First-principles data

Within r²SCAN, Ge₂Te₃ (P3̄1m) is found to have an energy of formation of 0.0 eV/atom.
Within r2SCAN+U, Li₂CrO₃ (C2/c) is found to have a density of 3.19 g/cm³ and an energy above competing phases of 3 meV/atom.
Within r²SCAN, the (111) surface of V6NiGa (Pm-3) is found to have a surface energy of 2.5 J/m2.
Y₂O₂Te (I4/mmm) was studied in diffusion Monte Carlo on cohesion (with LDA's fixed nodes, against r2SCAN), where its correction by diffusion Monte Carlo to the cohesive energy equals 0.13 eV per atom.
Within r²SCAN, NaYMnWO6 (P21) is found to have a lead of the best altermagnetic order over the best other of -4.8 meV per magnetic atom.
Within r2SCAN+U, CaFe₃Ti₄O₁₂ (Im3̄) is found to have a volume of 10 Å³/atom.
Within HSE06, CuGaTeS (Cc) is found to have an energy of formation of -0.5 eV/atom.
Ruddlesden–Popper Sr₃V₂O₇ was studied in r2SCANh, where its calculated least direct gap equals 1.37 eV, its density equals 5.29 g/cm³ and its energy above competing phases equals 1 meV/atom.
laitakarite (Bi₄Se₃) was studied in r2SCAN+rVV10, where its volume equals 31 Å³/atom. When it is measured, the volume is 30.08 Å³/atom (diffraction).
wurtzite ZnTe (P63mc) was studied in HSE06, where its calculated least direct gap equals 2.26 eV. As measured, ZnTe (P63mc) has a band gap of 2.3 eV (nanostructure, micro-photoluminescence of single nanowires at room temperature).
Within HSE06, Ag₃Zr₂F₁₄ (C2/m) is found to have a calculated band gap of 2.9 eV.
Within HSE06, CsCrV₂O₇ (P2/c) is found to have a calculated band gap of 3.2 eV.
LaCu₂GaGe (P4/nmm) was studied in r²SCAN, where its density equals 7.50 g/cm³, its energy above competing phases equals -13 meV/atom, its cohesive energy equals 4.26 eV/atom and its states at Fermi level equals 0.40 per eV per atom.
A15 V₃Pd was studied in PBEsol, where its net moment equals 0.0 μB/atom.
Within r²SCAN, K₂Ga₃ (I4/mmm) is found to have a net moment of 0.0 μB/atom.
A (001) slab of MnZnGe (Cmcm) was studied in r²SCAN, where its surface energy equals 0.8 J/m2.
Sc₇V₉O₂₄ (P1) was studied in r2SCAN+U, where its shear modulus equals 84 GPa and its Young's modulus equals 222 GPa.
MnAu (P4/mmm) was studied in r²SCAN, where its shear modulus equals 38 GPa and its Young's modulus equals 104 GPa.
ZrVF6 (Fm-3m) was studied in r2SCAN+U, where its volume equals 17 Å³/atom. Experiment gives it a volume of 16.74 Å³/atom (diffraction).
A (101̄1) slab of RuOs (P6̄m2) was studied in r²SCAN, where its surface energy equals 3.5 J/m2.
Within r²SCAN, Na3LaO3 (P-31m) is found to have a density of 3.88 g/cm³, an energy above competing phases of 131 meV/atom and a cohesive energy of 4.35 eV/atom.
A (130) slab of Ni₂PdP (I4̄) (no spin) was studied in r²SCAN, where its surface energy equals 1.6 J/m2.
Within AFQMC on cohesion (against r2SCAN), half-Heusler LiMgP (F4̄3m) is found to have a correction by AFQMC to the cohesive energy of 0.02 eV per atom.
Within r2SCAN+rVV10, the (121) surface of Sr3GeO (Pnma) is found to have a surface energy of 0.8 J/m2.
Ba₂Ag₂O₅ (Pna2₁) was studied in r2SCAN+U+rVV10, where its volume equals 18 Å³/atom.
Within r2SCAN+rVV10, cubic CaF₂ is found to have a density of 3.26 g/cm³ and a cohesive energy of 5.62 eV/atom. Experiment gives it a density of 3.186 g/cm³ (fluorite, 298 K, natural) and a cohesive energy of 370.6 kcal/mol (experimental atomization energy per formula unit).
A (100) slab of Cd₂Pb₂Sb₃P (C2) was studied in r2SCAN+rVV10, where its ionization energy equals 4.6 eV.
NiVO₃ (P1̄) was studied in r2SCAN+U, where its shear modulus equals 92 GPa and its Young's modulus equals 238 GPa.
GeSeS (I2₁2₁2₁) was studied in HSE06, where its calculated least direct gap equals 2.99 eV and its calculated band gap with spin-orbit coupling equals 2.84 eV.
Within HSE06, Ca₃Al₂P₄ (C2/c) is found to have a calculated band gap of 1.9 eV.
Tb2Cr2C3 (C2/m) was studied in r²SCAN, where its volume equals 14 Å³/atom.
KI (Fm-3m) was studied in diffusion Monte Carlo on cohesion (with LDA's fixed nodes), where its cohesive energy by diffusion Monte Carlo equals 2.88 eV per atom. Experimentally, it has a cohesive energy of 125.1 kcal/mol.